How well do first-principles methods describe Na2Cu(OH)4 (Pna21)?

Volume: calculated: r2SCAN 9.01 Å³/atom; r2SCAN+U 8.99 Å³/atom | expt.: 9.28 Å³/atom (diffraction)